Calculated properties

Formula	Space group	Method	Mean atomic volume [A^3/atom]	experiment
NaBaP	F-43m, No. 216	SCAN	32.9	NaBaP (P-62m): volume = 28.37 Å³/atom (diffraction)